Crystal; Space group; Case; Functional; Remark; Result; experimental value
NbMo2O8F; P2_1/m; -; r2SCAN+rVV10; -; bulk modulus K 60 GPa; -
ZrTaBC; Cmcm; -; r2SCAN; -; ΔH_f -0.88 eV per atom; -
MgCoSi; P4/nmm; (0 0 1) surface, spin polarization neglected; r2SCAN; -; work function 3.36 eV; -
Nd2Ir2O7 pyrochlore; -; -; r2SCAN; 4f moments left out; total magnetic moment per atom 0.00 μB per atom; -
LaTaO4; C2/c; -; HSE06; -; "computed min. direct gap 5.87 eV; ρ 7.72 g/cm^3; formation energy with respect to competing phases -49 meV per atom"; -
Cs2MgAu9; Pmm2; -; PBEsol; -; "shear modulus μ 18 GPa; modulus of elasticity 50 GPa"; -
ZnSBr2; P2; -; HSE06; -; computed min. direct gap 3.95 eV; -
Cs4SnSe4; Pnma; -; r2SCAN; -; "ρ 4.07 g/cm^3; formation energy with respect to competing phases -45 meV per atom; cohesive energy per atom 3.04 eV per atom"; -
LiPd2Al3; P-3m1; (01-12) surface, slab: large; learned potential, on a structure that it relaxed and DFT didn't; -; MLIP adsorption energy of O (MLIP-relaxed structure, no DFT relaxation) -2.76 eV; -
α-Y2Si2O7; P-1; -; r2SCAN; -; volume per atom 11.9 Å^3/atom; volume = 11.89 Å³/atom (diffraction)
La6Nb5SiO24; P-1; -; r2SCAN; -; ΔH_f -3.34 eV per atom; -
KCuSc2S4; Cmcm; -; r2SCAN; -; ΔH_f -1.76 eV per atom; -